First-principles data

At the revPBE level, calcium iron sulfide (CaFe2S4) (I41/amd) (pressurized to 6 GPa) shows a net magnetization of 0.00 Bohr magnetons per atom. At the MACE-MPA-0+D3(BJ) (machine-learned potential) level, Al2AsSb (R3m) shows a mean atomic volume of 25.5 Å³ per atom. According to r2SCAN meta-GGA, calcium palladium oxide (Ca4PdO6) (R-3c) (under biaxial strain of -3.6% in the (0001) plane) has an orientationally averaged effective hole mass (harmonic average) of 1.867 m_e, a strain energy per atom of 25.49 meV atom⁻¹ and a mean biaxial stress (tension positive) of -9.132 GPa. At the DFT (PBE) level, MnCoNi6 (P4/mmm) (-0.8% biaxial strain in the (001) plane) shows a calculated E_gap of 0.00 eV. According to DFT (PBE), magnesium aluminum tantalum oxide (Mg2AlTaO6) (Fm-3m) (remark: doubtful) has an orientationally averaged effective hole mass (harmonic average) of 1.410 m_e. At the MACE-MPA-0 (machine-learned potential) level, ordered Ga0.5Al0.5N (P3m1) shows a mean atomic volume of 11.2 Å³ per atom. According to DFT (PBE), Ge2HfNbO8 (C222) (uniaxially strained by -2.4% along [010]) has a density of states within about 0.4 eV of the Fermi energy of 0.248 states/eV per atom, a strain energy per atom of 2.766 meV atom⁻¹ and a σ (uniaxial, tension positive) of -2.686 GPa. At the SevenNet-l3i5 (machine-learned potential) level, PdPtCo2O4 (C2/m) (remark: without LO-TO splitting) shows a highest-frequency Γ mode without LO–TO splitting of 797 cm-1. According to r2SCAN meta-GGA, sodium vanadium oxide (Na3VO4) (I-42m) has a calculated E_gap of 4.33 eV. At the MACE-MPA-0 (machine-learned potential) level, a 2D sheet of gold aluminum selenide (AuAlSe2) (both in-plane lattice constants changed by +3%) (remark: doubtful: it relaxed to a cell whose proportions differ from the given one's by over 8%; without LO-TO splitting) shows a highest-frequency Γ mode without LO–TO splitting of 337 cm-1. According to PBE+D3(BJ), MoSnSe4 (P-6m2) (on the lattice of MoReSe4) has a density of states within about 0.2 eV of the Fermi energy of 0.345 states/eV per atom. At the DFT (PBE) level, ordered Ge0.5Si4.5C (P3m1) (under biaxial strain of +2.25% in the (0001) plane) shows a mean atomic volume of 18.2 Å³ per atom. At the r2SCAN+rVV10 level, Al2GeO4F2 (Pnma) shows an orientationally averaged effective hole mass (harmonic average) of 2.107 m_e. According to DFT (PBEsol), niobium zirconium oxide (NbZr3O8) (P-4m2) (under biaxial strain of -3% in the (001) plane) (remark: doubtful) has a density of states within about 0.4 eV of the Fermi energy of 0.272 states/eV per atom and a strain energy per atom of 38.12 meV atom⁻¹. At the rev-vdW-DF2 level, molybdenum vanadium selenide (MoVSe4) (P-6m2) shows a mean atomic volume of 20.3 Å³ per atom. At the MACE-MPA-0 (machine-learned potential) level, copper oxide (CuO) (P42/mmc) (under biaxial strain of -1.5% in the (001) plane) shows a mean atomic volume of 11.0 Å³ per atom. Measurements on unstrained CuO (C2/c) find a volume of 10.13 Å³/atom (diffraction). At the PW91 level, InCrCN (P4/mmm) shows a calculated E_gap of 0.00 eV. At the r2SCAN meta-GGA level, a 2D sheet of ordered MoSe0.5S1.5 (both in-plane lattice constants changed by +1.6%) (remark: doubtful) shows an EA of 4.11 eV. According to DFT (PBE), magnesium cadmium zinc oxide (MgCd3Zn4O8) (Pm) (uniaxially strained by +0.75% along [001]) has a conduction-band effective mass of 0.11 m_e. According to DFT-LDA, tetragonal BaFe2As2 (I4/mmm) (+2.4% biaxial strain in the (001) plane) has a density of states within about 0.2 eV of the Fermi energy of 0.550 states/eV per atom. At the PET-OMAD-S (machine-learned potential) level, Cd4ZnO5 (R-3m) (+0.8% biaxial strain in the (0001) plane) shows a strain energy per atom of 1.012 meV atom⁻¹ and a mean biaxial stress (tension positive) of 1.637 GPa. At the DFT (PBE) level, yttrium silicide (YSi) (Fm-3m) shows a crystallographic density Dx of 3.955 g cm⁻³, a ⟨dNN⟩ of 2.907 Å, a unit cell dimension a of 5.813 Å and a smallest separation between any yttrium atom and another atom of 2.907 Å. In experiments on YSi (Cmcm), the density is 4.53 g/cm³ (X-ray). According to r2SCAN+D3(BJ)-ATM, 10H-SZn (P63mc) has a conduction-band effective mass of 0.20 m_e. Experiment gives SZn (phase not stated) an electron mass of 0.27 m_e (300 K, zincblende and wurtzite not distinguished). According to DFT (PBE), scandium nickel germanide (Sc3Ni4Ge4) (Immm) has a mean atomic volume of 15.2 Å³ per atom. At the GFN1-xTB (tight binding) level, 3R-S2W (R3m) (strained +2.4% in shear between [1-100] and [0001]) shows a calculated minimum direct energy gap of 2.121 eV. In the lab, unstrained S2W (3R, R3m) shows a smallest direct gap of 2.06 eV (77 K, A exciton transition energy, exciton binding not added). According to r2SCAN meta-GGA, BrClLi6O2 (P4/mmm) (under biaxial strain of +2% in the (001) plane) has a strain energy per atom of 3.059 meV atom⁻¹ and a mean biaxial stress (tension positive) of 1.994 GPa. At the r2SCAN+rVV10 level, Ge4Nb3Sb2Sn2Ta (I4mm) (remark: doubtful: it includes the strain energy of another functional's geometry) shows an E_f of -0.30 eV atom⁻¹. At the PBE+D3(BJ) level, Se2Si (C2) shows a calculated E_gap of 1.42 eV. In experiments on Se2Si (phase not stated), the band gap is 2.4 eV. At the DFT (PBEsol) level, KLiMn2O4 (Pmm2) shows a net magnetization of 1.00 Bohr magnetons per atom. At the revPBE+D3(BJ) level, AuBiSe2 (R-3m) shows a mean atomic volume of 23.2 Å³ per atom. According to DFT (PBE), TiPdSi2 (Pmc21) (-1.2% uniaxial strain along [001]) has a density of states within about 0.2 eV of the Fermi energy of 0.434 states/eV per atom, a strain energy per atom of 0.551 meV atom⁻¹ and a σ (uniaxial, tension positive) of -0.987 GPa. At the PET-OMat-S (machine-learned potential) level, ScZnAlO4 (R3m) (-2.4% biaxial strain in the (0001) plane) shows a mean atomic volume of 10.8 Å³ per atom.